formula & space group & case & functional & remark & result & observed \\
\hline
Hg₂Mg₃ZnSe₆ & No. 1 & - & MACE-MPA-0 (machine-learned potential) & - & formation energy -0.81 eV/atom & - \\
6R-tantalum(IV) selenide & No. 160 & atomically thin sheet, N = 3 layers & PBE+D3(BJ) & doubtful & work function 4.71 eV & TaSe2 (P63/mmc): work function = 5.5 eV (film, 4 layers, in-situ ultraviolet photoemission) \\
Sc₂InN₃ & - & (001)-oriented film, ≈10-Å-thick layer, film plane {110} in the underlying cubic frame, outermost Sc exchanged for Ga & revPBE & - & work function 4.77 eV & - \\
YNi₂Si₂ & No. 139 & silver-on-nickel substitution (Ag_{Ni}), 1 of 10 replaced & AM05 & doubtful: it includes the strain energy of another functional's geometry & substitution energy 1.53 eV & - \\
Ir2PtAl4 & C2/m & - & MACE-MPA-0 (machine-learned potential) & - & formation energy -0.60 eV/atom & - \\
MgInPO₅ & No. 14 & - & PBEsol & - & mean electron effective mass 0.46 m_e & - \\
Li₂AlGaO₄ & No. 7 & - & r2SCAN & - & mean distance from Ga to its 4 nearest neighbours 1.854 Å; mean distance from Al to its 4 nearest neighbours 1.767 Å & - \\
(001) ε-cobalt monosilicide surface & - & 11.0 Å thin film & WC & - & work function 4.42 eV & CoSi (P213): work function = 4.87 eV (polycrystal) \\
cementite (Fe3C) & Pnma & (100) surface, 7.5 Å film & PBE & - & work function 4.13 eV & - \\
(112̄0) ordered Mg₀.₅Cd₀.₅Te surface & No. 160 & 4.6 Å thin film & LAK & - & ionization energy 5.87 eV & - \\
Al2PAs & R3m & (11-20) surface, 7.9 Å film & rSCAN & - & ionization energy 5.89 eV & - \\
NaBiS₂ (sodium bismuth disulfide) & No. 166 & (112̄0) slab, 4.0 Å thin film & HSE06@PBE & - & electron affinity 2.32 eV & - \\